- LiAg2Al [Fm-3m, cubic]: MACE-MPA-0 (machine-learned potential) volume 16 Å³/atom; vs experiment: volume 15.74 Å³/atom (diffraction)
- TiTaNbN3 [C2/c]: DFT-r2SCAN energy of formation -1.4 eV/atom
- aluminum arsenate (AlAsO4) [P3221, trigonal]: DFT-PBEsol (remark: doubtful) mean distance from the As site to its 4 nearest neighbours 1.697 Å
- IrRuNi2Si4 [Pm]: PET-OMat-S (machine-learned potential) energy of formation -0.5 eV/atom